1. wurtzite AlSb, +1% (0001) biaxial strain: SCAN calculated band gap 1.04 eV [measured: unstrained AlSb (F-43m): band gap 1.68 eV (27 K)]
2. Co2 Nb1 (#227), +0.5% (111) biaxial strain: PBEsol length of lattice vector a 6.651 Å, ρ 9.519 g/cm^3, average distance from each atom to its closest neighbor 2.478 Å, shortest Co–neighbor distance in the first coordination shell 2.345 Å, distance from Co to its farthest first-shell neighbor 2.358 Å, strain along the (111) plane normal -0.348 % [measured: unstrained Co2 Nb1 (C15, Fd-3m): a = 6.773 Å (298 K)]